DFT results

[HSE06@PBE] rock-salt MgO, (0 0 1) slab, 10.4 Å thin film: computed band gap E_g = 5.2 eV [experiment: bulk MgO (Fm-3m): band gap 7.8 eV]
[PBE0@PBE] Janus SnSSe (P3m1), sheet, 1 layer: computed band gap E_g = 2.3 eV [experiment: SnSSe (alloy, P-3m1): band gap 1.59 eV (nanostructure, diffuse reflectance)]
[HSE06@PBE] Na3LiBr2Cl2 (Cmm2): computed band gap E_g = 5.4 eV
[HSE06@PBE] S₂W (#194), nanosheet, 3 monolayers: computed band gap E_g = 1.6 eV [experiment: S2W (2H monolayer, P63/mmc): optical gap 1.95 eV (monolayer, film, 280 K, photoluminescence)]
[PBE+D3(BJ)] Ga₃Lu, (111) surface slab, around 10 angstroms thick, outermost gallium swapped out for aluminum: computed band gap E_g = 0.0 eV
[HSE06@PBE] Ga5P4Sb (Imm2), (100) surface, 4.0 Å film: computed band gap E_g = 2.4 eV
[HSE06@PBE] MoS₄W (#8), nanosheet, 1-layer-thick film: computed band gap E_g = 2.4 eV [experiment: MoS4W (alloy, P63/mmc): band gap 2.2 eV (1 layer, 300 K, scanning tunnelling spectroscopy)]
[r²SCAN] Li₃Mg₂ (#12): computed band gap E_g = 0.0 eV